Simulation summary

Compound	Space group	System	lab value	Theory	Remark	Result
Ba2CuO3	Immm, no. 71	-	-	r2SCAN meta-GGA	-	mean density of states in a window of roughly ±0.2 eV centred on E_F 0.114 states/eV per atom
hexagonal VB2	-	-	volume = 7.82 Å³/atom (diffraction)	SG4	-	average volume per atom 8 Å3/atom
Fe3PtMn2	Cmmm, no. 65	-	-	DFT (PBEsol)	doubtful	longitudinal acoustic velocity (polycrystalline average) 5.683 km/s; polycrystalline transverse sound velocity 3.532 km/s; Θ_D (elastic) 514.6 K
SnGe4C	Imm2, no. 44	at a pressure of 3 GPa	-	DFT (PBEsol)	-	average volume per atom 20 Å3/atom